First-principles data

Calculations on AgSn$_4$Te$_4$I (No. 87) with r2SCAN+rVV10 yield a density of 6.48 g/cm³, an energy above competing phases of 34 meV/atom and a cohesive energy of 3.11 eV/atom.
With r²SCAN, we obtain for RbTiF5 (Pmma) a density of 3.53 g/cm³, an energy above competing phases of 45 meV/atom and a cohesive energy of 4.96 eV/atom.
Calculations on NbMoIr$_5$Pt (No. 38) with LDA yield a magnetic moment of 0.00 μB/atom.
Calculations on RbTlTiO3 (Cmcm) with r2SCAN, of the electrons alone, at long wavelengths yield a refractive index of 1.960 and a birefringence of 0.109.
Calculations on CuZnPS4 (I-4) with HSE06 yield a volume of 20.4 Å³/atom.
With PBEsol, we obtain for IrBe2 (I4/mmm) a resistivity at 300 K of a square wire 8 nm wide of 18.9 μΩ cm.
With r²SCAN, we obtain for RbCaI$_3$ (No. 63) a volume of 42.5 Å³/atom.
Experiment gives HoGa2 (P6/mmm) a volume of 20.51 Å³/atom (diffraction). Calculations on HoGa$_2$ (holmium digallide) (No. 74) with a learned potential, at 300 K with vibrations, on a structure that the potential relaxed and DFT didn't yield a volume at 300 K with vibrations by a learned potential of 19.90 Å³ per atom.
As measured, ZrSe2 (P-3m1) has a density of 5.47 g/cm³ and a cohesive energy of 5.09 eV per atom (heats of formation). Calculations on 1T-zirconium diselenide (No. 164) with r2SCAN+rVV10 yield a density of 5.38 g/cm³, an energy above competing phases of -127 meV/atom and a cohesive energy of 5.36 eV/atom.
Experiment gives Ca2CdP2 (Cmc21) an optical gap of 1.98 eV (at an unstated temperature, by optical measurements). With r²SCAN, we obtain for Ca2CdP2 (Cmc21) a calculated least direct gap of 1.72 eV.
With r²SCAN, we obtain for langasite-type La$_3$Ga$_5$SnO$_{14}$ a density-of-states mass of the electrons of 0.42 mₑ, an electron mass in the lightest direction of 0.41 mₑ, an electron mass in the heaviest direction of 0.44 mₑ, an electrons' distance to the next band at their edge of 1.37 eV, a density-of-states mass of the holes of 7.50 mₑ and a hole mass in the lightest direction of 3.56 mₑ.
Calculations on KBO2 (R-3c) (gap: HSE06, wavelength: 589, thickness: 500) with r2SCAN+rVV10 yield a calculated Kane energy of the transition across the least direct gap of 0.00 eV.
Calculations on HgCdO$_2$ (No. 166) with r2SCAN+rVV10 yield a density-of-states mass of the electrons of 0.35 mₑ, an electron mass in the lightest direction of 0.24 mₑ, an electron mass in the heaviest direction of 0.43 mₑ, an electrons' distance to the next band at their edge of 4.21 eV, a density-of-states mass of the holes of 5.71 mₑ and a hole mass in the lightest direction of 0.98 mₑ.
Calculations on Sn$_3$F$_8$ (tritin octafluoride) (No. 12) with r²SCAN yield a calculated Kane energy of the transition across the least direct gap of 0.00 eV.
With r2SCAN+rVV10, we obtain for PtTe (R3m) a formation energy of -0.28 eV/atom.
With r²SCAN, we obtain for LiMgPdPt (No. 216) a resistivity at 300 K of 2.9 μΩ cm.